zinc silicate (I4/mmm) | HSE06@PBE | theoretical smallest direct gap: 3.782 eV [lab value: Zn2SiO4 (willemite, R-3): band gap = 5.4 eV]
wurtzite GaN (P63mc) | r2SCAN0 | theoretical smallest direct gap: 3.941 eV [lab value: band gap = 3.4 eV (2H)]
Sc3C2I (P-3m1) | hybrid DFT (HSE06) | theoretical smallest direct gap: 1.447 eV
LaLuNb2O8 (I-4) | RPBE | theoretical smallest direct gap: 4.014 eV
Cd4SSeTe2 (P3m1), +2% strain along [0001], no Poisson relaxation | hybrid DFT (HSE06) | theoretical smallest direct gap: 0.612 eV
ZnCd5Te6 (P31m), under biaxial strain of +1% in the (0001) plane | DFT (r2SCAN) | theoretical smallest direct gap: 1.242 eV
GaInN2 (P4/nmm) | hybrid DFT (HSE06) | theoretical smallest direct gap: 1.829 eV [lab value: In0.5Ga0.5N (alloy, wurtzite, P63mc): band gap = 1.75 eV (film, 295 K, optical absorption)]
CsAuSe (Cmcm), +2.4% [100] uniaxial strain | HSE06@PBE | theoretical smallest direct gap: 2.740 eV
SrBr2 (P42/mnm) | SCAN | theoretical smallest direct gap: 5.082 eV
Sn2CdZnO4 (Cm) | DFT (PBEsol) | theoretical smallest direct gap: 1.160 eV
Sc5AlN6 (P3m1), constrained to the Ga5AlN6 lattice | DFT (PBEsol) | theoretical smallest direct gap: 2.765 eV
Ga2Al3P2As3 (R3m), +3% uniaxial strain along [1-100], other dimensions held | DFT (PBEsol) | theoretical smallest direct gap: 0.925 eV
lead dibromide (R-3m) | DFT (PBE) | theoretical smallest direct gap: 2.509 eV [lab value: PbBr2 (Pnma): optical gap = 3.93 eV (8 K, two-photon excitation spectroscopy)]
HfSnS2Se2 (P3m1), under biaxial strain of +3% in the (0001) plane | DFT (PBEsol) | theoretical smallest direct gap: 1.240 eV
In3AlO6 (R3) | WC | theoretical smallest direct gap: 1.532 eV
berlinite (aluminum orthophosphate), under biaxial strain of -1.6% in the (11-20) plane | DFT (r2SCAN) | theoretical smallest direct gap: 6.701 eV
GeC3O8 (C2) | hybrid DFT (HSE06) | theoretical smallest direct gap: 6.517 eV
Sn5MgS6 (P4mm) | rev-vdW-DF2 | theoretical smallest direct gap: 0.588 eV
Si2GeO6 (C222), +2% (001) biaxial strain, out-of-plane dimension fixed | HSE06@PBE | theoretical smallest direct gap: 6.581 eV
Ga3AsSb2 (Imm2), [010], [001] shear strain component = +3.6% | DFT (LDA) (remark: doubtful: the gap is so narrow that the bands may be crossed or inverted) | theoretical smallest direct gap: 0.038 eV
CdHgZnTe3 (P3m1), -3.6% (0001) biaxial strain, out-of-plane dimension fixed | optB88-vdW | theoretical smallest direct gap: 0.172 eV
BaLi2S2 (P-3m1) | PBE0 | theoretical smallest direct gap: 4.798 eV
AgLiCl2 (R-3m), +1% strain along [0001], no Poisson relaxation | HSE06@PBE | theoretical smallest direct gap: 4.544 eV
lithium fluoride | hybrid DFT (HSE06) | theoretical smallest direct gap: 12.18 eV [lab value: band gap = 13.7 eV (rock salt, mostly low-temperature values)]
ScInAl2N4 (P3m1), -2.25% (11-20) biaxial strain, out-of-plane dimension fixed | hybrid DFT (HSE06) | theoretical smallest direct gap: 2.869 eV
2H-copper(I) aluminate (P63/mmc), under biaxial strain of +2.4% in the (0001) plane | PBEsol+D3 | theoretical smallest direct gap: 2.658 eV
Pb2GaSbO6 (P4/mmm), +2.25% [110] uniaxial strain | DFT (PBE) | theoretical smallest direct gap: 0.553 eV
rocksalt germanium monotelluride | HSEsol | theoretical smallest direct gap: 0.354 eV
zincblende cadmium selenide | GW (G₀W₀@PBE) | theoretical smallest direct gap: 1.159 eV [lab value: band gap = 1.7 eV (sphalerite, 300 K, direct)]
PZT 50/50 (I4mm), under biaxial strain of -1% in the (001) plane | DFT (PBE) | theoretical smallest direct gap: 2.701 eV
PbGeO2 (Cm) | DFT (LDA) | theoretical smallest direct gap: 1.541 eV
t-hafnium dioxide | B3LYP | theoretical smallest direct gap: 6.742 eV [lab value: HfO2 (phase not stated): smallest direct gap = 5.9 eV]